Computed values

We ran PBEsol on SiNbAlC (P-3m1) and found that its calculated band gap is 0.0 eV.

We ran LDA on WNb2CN2 (Amm2) and found that its calculated band gap is 0.0 eV.

When In4CdAs4S (R3m) (under biaxial strain of +1.5% in the (10-10) plane) is calculated with LDA, the calculated band gap is 0.0 eV.

We ran r2SCAN on Bi2YO4Cl (P4/mmm) and found that its calculated band gap is 1.8 eV. In experiments on Bi2YO4Cl (P4/mmm), the band gap is 2.5 eV (powder, diffuse reflectance).

We ran PBE on a 2D form of MoWO6 and found that its calculated band gap is 1.3 eV.

When Cu3Ni (R-3m) ((0001) plane strained biaxially by +2%, remaining dimensions unchanged) is calculated with LDA, the calculated band gap is 0.0 eV. In the lab, unstrained Cu0.75Ni0.25 (alloy, Fm-3m) shows a band gap of 0 eV (metallic, no gap).

We ran PBEsol on Al2RuBiO6 (R3) (under 5 GPa pressure) and found that its calculated band gap is 0.0 eV.

We ran PBE0 on TlGaTi2S6 (Pmm2) (-1.5% uniaxial strain along [100]) and found that its calculated band gap is 1.9 eV.